Calculations on UCuP₂ [I4/mmm] (biaxial ε∥ = +3%, (001) plane) with HSE yield a total magnetic moment per atom of 0.5 μB/atom. When UCuP2 (I4/mmm) is measured, the net moment is 0.245 μB/atom (by magnetic measurements, on a single crystal).

Calculations on chromium sulfide chloride [Pmmn] with HSE yield a total magnetic moment per atom of 1.0 μB/atom.

With rev-vdW-DF2, we obtain for SnZrVS6 [P3m1] a total magnetic moment per atom of 0.1 μB/atom.

With GGA-PBEsol, we obtain for Co₅Ni₃Pt₂ [Amm2] (sheared by +2.25% between the [010] and [001] axes) a total magnetic moment per atom of 1.1 μB/atom.